Calculated properties

compound  space group  functional  result  measured
Lu2SbO3Br3  C2/m, monoclinic  HSE06  calculated minimum direct band gap 3.43 eV  -
AgAuS  C2/m, monoclinic  HSE06  calculated minimum direct band gap 1.90 eV  -
NaCaY2F9  P-3  r2SCAN0  calculated minimum direct band gap 11.59 eV; theoretical density 4.26 g cm⁻³; signed distance to the hull of all other phases (positive above) 0 meV per atom  -
SrSnF6  R-3, rhombohedral  HSE06  calculated minimum direct band gap 8.12 eV  -
La3Au3Sb4  I-43d, cubic  PBEsol  calculated minimum direct band gap 0.74 eV  smallest direct gap 0.7 eV (polycrystal, optical reflectivity)
Ni4PdO5  I4/m, tetragonal  r2SCAN+U  calculated minimum direct band gap 1.37 eV  -
LiSr2ReO6  I4/m  HSE06  calculated minimum direct band gap 3.30 eV  -
SrMg2Hf3N6  P-3m1, trigonal  r2SCAN  calculated minimum direct band gap 1.74 eV  -